Computed values

According to LDA, Zn4SeTeS2 (Cm) has a hole effective mass (harmonic mean over directions) of 0.317 m0 and a mixing enthalpy with respect to Cm Zn₄SeTe₃ and Cm Zn₄SeS₃ of 34.21 meV/atom.
At the r2SCAN level, Mg₅STe₂Se₂ (Cm, monoclinic) shows a hole effective mass (harmonic mean over directions) of 0.644 m0 and a mixing enthalpy with respect to Imm2 Mg₅SSe₄ and Imm2 Mg₅STe₄ of 10.82 meV/atom.
At the LDA level, Ag4AlGa3Se8 (P1) shows a hole effective mass (harmonic mean over directions) of 0.209 m0.
At the HSE06 level, ZnMgBe₂Ge₄N₈ (Pm, monoclinic) shows a hole effective mass (harmonic mean over directions) of 0.851 m0 and a mixing enthalpy with respect to Ama2 BeZnGe₂N₄ and Ama2 BeMgGe₂N₄ of 0.087 meV/atom.
Measurements on CoTeMoO6 (P21212) find an ordered moment of 3.13 μB (for Co, 10 K, powder neutron diffraction). At the r2SCAN level, CoTeMoO₆ (P2₁2₁2, orthorhombic) (remark: not the ground state) shows a hole effective mass (harmonic mean over directions) of 5.872 m0 and a maximum site-projected spin moment of 2.647 μB.
According to LDA, Zr2N2O (I4/mmm) (remark: doubtful) has a hole effective mass (harmonic mean over directions) of 0.732 m0.
At the r2SCAN level, BaSrCa2Sb2O (I4mm) shows a hole effective mass (harmonic mean over directions) of 0.266 m0.
According to LDA, a sheet of Sn₂HfS₄Se₂ (C2/m, monoclinic) (1L) (remark: doubtful: the gap is so narrow that the bands may be inverted) has a hole effective mass (harmonic mean over directions) of 0.196 m0.
At the vdW-DF-cx level, Mg₅SrO₆ (C2/m, monoclinic) shows a hole effective mass (harmonic mean over directions) of 0.908 m0.
At the TASK level, Ag₃NaFr₄S₄ (C2/m, monoclinic) (remark: doubtful) shows a hole effective mass (harmonic mean over directions) of 1.537 m0.
According to r²SCAN+D3(BJ), CuAsO₂ (P1̄, triclinic) (remark: doubtful) has a hole effective mass (harmonic mean over directions) of 0.976 m0.
At the WC level, AuBa₂N (R3̄m, rhombohedral) (remark: doubtful) shows a hole effective mass (harmonic mean over directions) of 0.475 m0.
At the r2SCAN level, Zr2Pd2InSb (I-42d) shows a hole effective mass (harmonic mean over directions) of 0.614 m0.
According to SOGGA, Hg₄Au₃AgSeS₃ (P1, triclinic) has a hole effective mass (harmonic mean over directions) of 0.221 m0.
According to HSE06+D3(BJ), Sb₆S₄Se₂Te₃ (Cm, monoclinic) (remark: doubtful) has a hole effective mass (harmonic mean over directions) of 0.482 m0.
According to SG4, Bi₂Si₂O₇ (C2/m, monoclinic) has a hole effective mass (harmonic mean over directions) of 0.895 m0.
According to LDA, a sheet of W4MoS6Te4 (Cm) (1 layer) has a hole effective mass (harmonic mean over directions) of 5.069 m0.
At the r²SCAN+D3(BJ)-ATM level, KLiSeO4 (Imm2) (remark: doubtful) shows a hole effective mass (harmonic mean over directions) of 2.282 m0.
According to r²SCAN+rVV10, a sheet of MnS₂O₆F₂ (P3̄, trigonal) (thickness of 3 layers) has a hole effective mass (harmonic mean over directions) of 3.937 m0 and a maximum site-projected spin moment of 4.438 μB.
At the rVV10 level, a sheet of In₂SeS (P6₃mc, hexagonal) (thickness of 2 layers) shows a hole effective mass (harmonic mean over directions) of 2.694 m0.
According to r²SCAN+D3(BJ)-ATM, Rb2CdF2Cl2 (I4/mmm) has a hole effective mass (harmonic mean over directions) of 4.101 m0.
At the PBEsol level, GaAl₃InSb₅ (Cm, monoclinic) shows a hole effective mass (harmonic mean over directions) of 0.119 m0, a Γ-point frequency of the computational cell's topmost phonon branch of 313.3 cm^-1, a median optical excitation energy of 3.225 eV and a mixing enthalpy with respect to Imm2 InAl₄Sb₅ and Imm2 InGa₄Sb₅ of 1.560 meV/atom.
According to r²SCAN+D3(BJ), a sheet of Sn5S2Se8 (C2/m) (1 layer) has a hole effective mass (harmonic mean over directions) of 0.404 m0.
At the BEEF-vdW level, Ba2AuP (R3m) shows a hole effective mass (harmonic mean over directions) of 2.486 m0.
At the HSE06 level, CdBeHg2Te4 (I-42m) shows a hole effective mass (harmonic mean over directions) of 0.178 m0 and a mixing enthalpy with respect to I4̄2m CdHg₃Te₄ and I4̄2m CdBe₃Te₄ of 4.556 meV/atom.
According to LDA, TeSeO₄ (C222₁, orthorhombic) (remark: doubtful) has a hole effective mass (harmonic mean over directions) of 2.038 m0.
At the r²SCAN+D3(BJ) level, a sheet of Mo₂WS₄Te₂ (Cm, monoclinic) (1L) (remark: doubtful) shows a hole effective mass (harmonic mean over directions) of 0.702 m0.
According to HSEsol, Ga₂PAs (P2₁/m, monoclinic) has a hole effective mass (harmonic mean over directions) of 0.197 m0.
According to PBEsol, ZrHf₂Ba₂O₈ (C2/m, monoclinic) (remark: doubtful) has a hole effective mass (harmonic mean over directions) of 3.073 m0.
According to r2SCAN, NaAg3Al2B2S8 (C2) has a hole effective mass (harmonic mean over directions) of 1.375 m0 and a median optical excitation energy of 6.662 eV.
At the r2SCAN level, Bi₂CuCs₅ (R3̄m, rhombohedral) shows a hole effective mass (harmonic mean over directions) of 0.915 m0.
At the r2SCAN level, PbNiTh (F4̄3m, cubic) (remark: doubtful) shows a hole effective mass (harmonic mean over directions) of 0.333 m0.